Task: estimate the B3LYP result for β-carborundum.
Answer: low-frequency dielectric constant 9.4
When it is measured, the static permittivity is 9.72.

Task: estimate the B3LYP result for CsGeB3O7 (space group Pna21, no. 33).
Answer: theoretical band gap E_g 6.70 eV
When it is measured, the band gap is 5.76 eV.